Compound	Symmetry	Method	Result	measured
1T-HfSe2	P-3m1	r2SCAN+rVV10	5d orbital population per Hf atom (occupied states) 2.7; 4p orbital population per Se atom (occupied states) 4.5; normalized first moment of the occupied Se 4p projected density of states about the VBM -2.63 eV	-
In2RhBa6	P21/c	r2SCAN	Ba 5d contribution to N(EF) in states per eV per Ba atom 0.32; Rh 4d contribution to N(EF) in states per eV per Rh atom 0.066; In 5s contribution to N(EF) in states per eV per In atom 0.013; In 5p contribution to N(EF) in states per eV per In atom 0.78	-
NiTmC2	Amm2	r2SCAN	N(EF) 0.23 per eV per atom	-
AuAsO2	C2	r2SCAN+rVV10	calculated direct band gap 1.81 eV; calculated E_gap with SO coupling 1.65 eV	-
GaCuPt6	P4/mmm	r2SCAN	ΔEf -0.27 eV atom⁻¹	-
CrMnTlCl6	P312	HSE06	largest magnitude of the magnetisation integrated over one Mn-centred atomic sphere 4.50 μB; largest magnitude of the magnetisation integrated over one Cr-centred atomic sphere 2.78 μB	-
Ag4SnSe5	I4/m	r2SCAN	calculated E_gap with SO coupling 0.00 eV	-
CuNi	P-3m1	r2SCAN	CIELAB lightness L* 86; colour parameter a* 0.00; CIE 1976 b* coordinate 3; CIE 1976 a,b chroma 3	-
Cs8CmO6	P-1	r2SCAN+rVV10	mh* (∥ layers) 25 mₑ; mdh* 12 mₑ; effective density of states at the valence band edge at room temperature 1e+21 cm⁻³; valence-band separation Ev1 − Ev2 within the VBM spin channel 0.05 eV; energy distance to the opposite-spin VBM 0.71 eV	-
LaNi9Si3	C2/m	r2SCAN	ε2^inter(3 eV) 11; ε2^inter(5 eV) 7.8	-
Ti2Hf	P6/mmm	r2SCAN	Ti NQCC (absolute value) 1.07 MHz; frequency of the uppermost Ti NQR line 0.229 MHz	-
Sn2PbSrSe4	P2/m	r2SCAN+rVV10	electron DOS effective mass 0.24 mₑ; Nc at room temperature 2.9e+18 cm⁻³; CB1–CB2 separation 0.21 eV; hole effective mass mh* 0.10 mₑ; mdh* 0.14 mₑ; effective density of states at the valence band edge at room temperature 1.3e+18 cm⁻³	-
Bi4YLa2Ca	P2/m	r2SCAN+rVV10	Ca 3d contribution to N(EF) in states per eV per Ca atom 0.28; La 5d contribution to N(EF) in states per eV per La atom 0.23; La 4f contribution to N(EF) in states per eV per La atom 0.099; Y 4d contribution to N(EF) in states per eV per Y atom 0.20; Bi 6s contribution to N(EF) in states per eV per Bi atom 0.003; Bi 6p contribution to N(EF) in states per eV per Bi atom 0.63	-
Zr2Sc3Sb3	P63/mcm	r2SCAN	interband ε2 averaged over 800–2500 nm 28	-
TaGaCa2O6	C2/m	r2SCAN	band-gap shift per unit pressure 27.3 meV/GPa; calculated derivative of the band gap with respect to ln V -5.08 eV; calculated change in the smallest direct energy gap per unit volumetric strain -5.08 eV; bulk modulus −V(∂P/∂V) 186 GPa	-
PdNiAs	Pnma	r2SCAN	plasma frequency ωp 4.28 eV; root-mean-square Fermi velocity 4.15 ×10⁵ m/s; resistivity–mean free path product (ρλ) 11.8 ×10⁻¹⁶ Ω m²; smallest intraband plasma frequency 4.08 eV; largest intraband plasma frequency 4.63 eV; ρλ product along the best axis 10.9 ×10⁻¹⁶ Ω m²	-
Pt6Pd6Ca	Immm	r2SCAN	hyperbolic window width 0.00 eV; interband ε2 averaged over 800–2500 nm 61	-
Au2ThGe2	I4/mmm	r2SCAN	Ge NQCC (absolute value) 27.2 MHz; frequency of the uppermost Ge NQR line 4.53 MHz	-
Rh2CoSc6	Fmmm	r2SCAN	plasma frequency ωp 2.56 eV; root-mean-square Fermi velocity 2.73 ×10⁵ m/s; resistivity–mean free path product (ρλ) 23.0 ×10⁻¹⁶ Ω m²; smallest intraband plasma frequency 2.37 eV; largest intraband plasma frequency 2.81 eV; ρλ product along the best axis 21.2 ×10⁻¹⁶ Ω m²	-
Al8ScY3	R3m	r2SCAN	ΔEf -0.56 eV atom⁻¹	-
Ce2N2H	P-3m1	r2SCAN	plasma frequency ωp 0.59 eV; root-mean-square Fermi velocity 0.45 ×10⁵ m/s; resistivity–mean free path product (ρλ) 74.9 ×10⁻¹⁶ Ω m²; smallest intraband plasma frequency 0.43 eV; largest intraband plasma frequency 0.65 eV; ρλ product along the best axis 65.3 ×10⁻¹⁶ Ω m²	-
Ba2OF2	P42/mcm	r2SCAN	electron DOS effective mass 0.64 mₑ; Nc at room temperature 1.3e+19 cm⁻³; CB1–CB2 separation 1.86 eV; hole effective mass mh* 8.2 mₑ; mdh* 11 mₑ; effective density of states at the valence band edge at room temperature 9.5e+20 cm⁻³	-
Pu3AcTl2O12	C2/m	r2SCAN+U	EFG tensor eigenvalue Vzz for Tl -8.33 ×10²¹ V/m²; Tl-site field-gradient asymmetry parameter 0.57; EFG tensor eigenvalue Vzz for Ac -29.5 ×10²¹ V/m²; Ac-site field-gradient asymmetry parameter 0.34	-
YNH3Br3	P-1	r2SCAN+rVV10	electron effective mass m* 2.40 mₑ	-
TaZr2C3	I4/mmm	r2SCAN	R(450 nm) 39 %; R(550 nm) 38 %; R(633 nm) 32 %; R(650 nm) 32 %	-
CaLa3Au2	Pmc21	r2SCAN	R(450 nm) 52 %; R(550 nm) 59 %; R(633 nm) 63 %; R(650 nm) 63 %	-
C18H20N6O10	C2	r2SCAN+rVV10	Pugh's ratio B/G 2.52; longitudinal elastic wave velocity (vl) 4.19 km s⁻¹; sound velocity vT (shear mode) 2.14 km s⁻¹; mean sound speed 2.39 km s⁻¹; Debye temperature 341 K; minimum phonon thermal conductivity 1.1 W m⁻¹ K⁻¹	-
Ru2LiKO8	C2/m	r2SCAN	Curie point 79 K; molecular-field ordering temperature 124 K; Curie–Weiss temperature 124 K; magnon bandwidth 102 meV	-
Ni3CaP2	C2/m	r2SCAN	modulus of rigidity 72.4 GPa; tensile modulus 184 GPa; transverse contraction ratio 0.27; calculated density 5.62 g/cm3; bulk modulus −V(∂P/∂V) 131 GPa; universal anisotropic index 0.25	-
ZnEuGeS4	Fddd	r2SCAN	average volume per atom 22.8 Å3/atom	volume = 23.04 Å³/atom (296 K, diffraction)
Rb5AuO2Se	P4/mmm	r2SCAN+rVV10	calculated electronic band gap 1.30 eV	-
AuNiAgF6	P-31c	r2SCAN+U	⟨q_Bader⟩(Ag) 0.96 e; ⟨q_Bader⟩(Ni) 1.49 e; ⟨q_Bader⟩(Au) 1.50 e; ⟨q_Bader⟩(F) -0.66 e	-